DFT results

compound, symmetry, case, method, result, experiment
cadmium pyrotantalate (Cd2Ta2O7), "Fd-3m, #227", -3% biaxial strain in the (001) plane, HSE06@PBE, calculated VBM–CBM gap 3.56 eV, unstrained Cd2Ta2O7 (Fd-3m): band gap = 3.35 eV
α2-trititanium aluminide, -, -1.5% biaxial strain in the (0001) plane, GGA-PBEsol, mean atomic volume 15.7 Å³ per atom, "unstrained Ti3Al (P63/mmc): volume = 16.72 Å³/atom (300 K, diffraction)"
Sc3C2F, "P-3m1, #164", P-3m1 order with 17% unlike pairs, r²SCAN, E_f -1.21 eV per atom, -
LiCaCu4 intermetallic, "Cmmm, #65", +0.5% biaxial strain in the (100) plane, GGA-PBE, distance from Cu to its farthest first-shell neighbor 3.046 Å; strain component in the direction normal to (100) -0.377 %, -
HfGeSi2O8, "Pmmm, #47", -, GGA-PBEsol, direction-averaged hole mass mh (harmonic mean) 1.719 m_e, -
TiSSe, -, 2D form, GGA-PBE, DOS within ~0.2 eV of EF 0.227 states/eV per atom; mean in-plane stiffness (2D Young's modulus) 65.46 N/m, -
zinc-blende indium phosphide, "F-43m, #216", -, vdW-DF-cx, calculated Eg (direct) 0.531 eV, "band gap = 1.34 eV (zincblende, 300 K)"
barium titanate (BaTiO3), "Amm2, #38", -, LDA, calculated VBM–CBM gap 2.30 eV, BaTiO3 (P4mm): band gap = 3.1 eV (bulk)